Computed values

Crystal; Space group; System; Method; Remark; WF [eV]; experiment
intermetallic NiAuSn8 (010); C222; 17.5 Å film; DFT-LDA; -; 4.17; -
AuCu3-type YSn3 (111); Pm-3m; 5.4 Å film; r²SCAN; -; 4.02; -
rhodium nickel arsenide (RhNiAs); P4/nmm; (100) facet, 7.1 Å film; GGA-PBEsol; -; 4.87; -
intermetallic WMo (010); Imma; 6.7 Å film; GGA-PBE; -; 4.89; -
α-TiCl3; R-3; sheet, 1 layer; GGA-PBE; -; 5.20; -
zirconium titanium carbide (ZrTiC2); Pmmn; (010) facet, 4.5 Å film; r²SCAN; doubtful; 3.18; -
WSiGe (0001); P3_212; 11.1 Å film; r²SCAN; -; 4.35; -
BiSb3O4Br4; -; Si_Sb defect (site 2 of 2) in a sheet, 1 in 6; HSE03; doubtful; 4.51; -
intermetallic Fe3Co (010); Cmmm; 5.9 Å film; GGA-PBEsol; -; 5.00; -
BeZnSi2C2S2; -; two-dimensional (2D) nanosheet; r²SCAN+D3(BJ); doubtful; 4.12; -
AlB2-type ThAl2 (11-20); -; 4.4 Å film; r²SCAN; -; 4.02; -
niobium phosphide (NbP); I4_1md; (110) facet, 7.1 Å film; r²SCAN; -; 3.89; -
chromium aluminum boride (CrAlB3); Cm; (010) facet, 7.3 Å film; GGA-PBEsol; doubtful; 4.42; -
PdPtAsI; R3m; sheet, 1 layer; optB88-vdW; doubtful; 4.99; -
HfPdSi; Pnma; (010) surface, 7.7 Å film; r²SCAN; -; 4.39; -
marcasite FeTe2 (010); -; 12.3 Å film; GGA-PBEsol; doubtful; 4.76; -
Ru2NiCu; R-3m; (11-20) surface, 3.9 Å film; GGA-PBE; -; 4.04; -
intermetallic NiAl; -; thin film exposing the (110) face, about 12 Å thick, with Si for the outermost Al; DFT-LDA; -; 5.09; -
bismuth niobium telluride (BiNbTe4); Imma; (110) facet, 11.4 Å film; rev-vdW-DF2; -; 5.12; -
cobalt boride (CoB); Pnma; (001) facet, 5.9 Å film; GGA-PBE; -; 5.08; -
RuNiGeSi (001); P2_1; 4.6 Å film; GGA-PBEsol; -; 4.50; -
intermetallic NiIn2 (101); I4/mcm; 8.4 Å film; GGA-PBE; -; 4.21; -
intermetallic TaW6 (001); C2/m; 7.0 Å film; GGA-PBEsol; -; 4.14; -
η2-AlCu (010); -; 8.0 Å film; DFT-LDA; -; 4.86; -
intermetallic Pd2Au3Ag (100); C2/m; 11.6 Å film; GGA-PBEsol; -; 5.30; -
vanadium oxide (VO2); -; thin film exposing the (100) face, about 9 Å thick, with Se for the outermost O; RPBE; -; 5.08; -
Pt2GeSi (100); Pmn2_1; 5.5 Å film; GGA-PBE; -; 4.74; -
Rh (111); Fm-3m; 4.4 Å film; r²SCAN; -; 5.17; work function = 5.46 eV (single crystal, (111) face, recommended value from a review of measurements)
L11 NiCu (11-20); -; 8.6 Å film; GGA-PBEsol; -; 4.62; -
Mn2Fe3; Fmmm; (010) surface, 3.9 Å film; optB88-vdW; doubtful; 4.77; -
rhombohedral GeSe; R3m; two-dimensional (2D) nanosheet, 3 layers; DFT-LDA; doubtful; 5.14; GeSe (Pnma): work function = 5.27 eV (photoemission)
Nb2W2MoS10; Cm; sheet, 1 layer; r²SCAN+D3(BJ); -; 5.99; -